First-principles data

Gd9TlO14 in R3m, no. 160 by DFT-r2SCAN => volume 15.1 Å³ per atom
Ga3InSe5 in C2, no. 5 by r²SCAN+rVV10 => volume 26.2 Å³ per atom
Y2Ba2O5 in C2/m, no. 12 by DFT-r2SCAN => volume 17.4 Å³ per atom
AlBe6Cd8LiTe16 in P-4, no. 81 by r²SCAN+rVV10 => volume 28.7 Å³ per atom
GaBa3N3 in P63/m, no. 176 by DFT-r2SCAN => volume 22.9 Å³ per atom
SnMoO4F2 in P-1 by r²SCAN+rVV10 => volume 12.1 Å³ per atom
ScK2SbSe4 in R-3m, no. 166 by r²SCAN+rVV10 => volume 27.2 Å³ per atom
Be3ZnTe4 in P-43m, no. 215 by DFT-r2SCAN => volume 24.1 Å³ per atom
AlGaIn4Li2Sb4Te4 in P-42m, no. 111 by r²SCAN+rVV10 => volume 32.1 Å³ per atom
lead aluminate in Ama2, no. 40 by DFT-r2SCAN => volume 14.2 Å³ per atom [measured: volume 14.14 Å³/atom (diffraction)]
In2SrAs2 in P63/mmc, no. 194 by DFT-HSE06 => volume 28.5 Å³ per atom
chalcopyrite cadmium silicon arsenide by DFT-r2SCAN => volume 23.9 Å³ per atom
delta′-Ti2N in I41/amd by DFT-r2SCAN => volume 12.6 Å³ per atom [measured: volume 12.58 Å³/atom (diffraction)]
Hf3N4 in Pbam by DFT-r2SCAN => volume 11.8 Å³ per atom [measured: Hf3N4 (I-43d): volume 10.75 Å³/atom (diffraction)]
Hg2Zr3C2 in R-3m, no. 166 by DFT-r2SCAN => volume 17.2 Å³ per atom
CsLiAl4Sb2Te4 in I-4m2 by optB86b-vdW => volume 31.9 Å³ per atom